Benchmark for CoFe(PO4)F (Cc)

Volume
- calculated, r²SCAN+U: 11.31 Å³/atom
- measured: 11.29 Å³/atom (diffraction)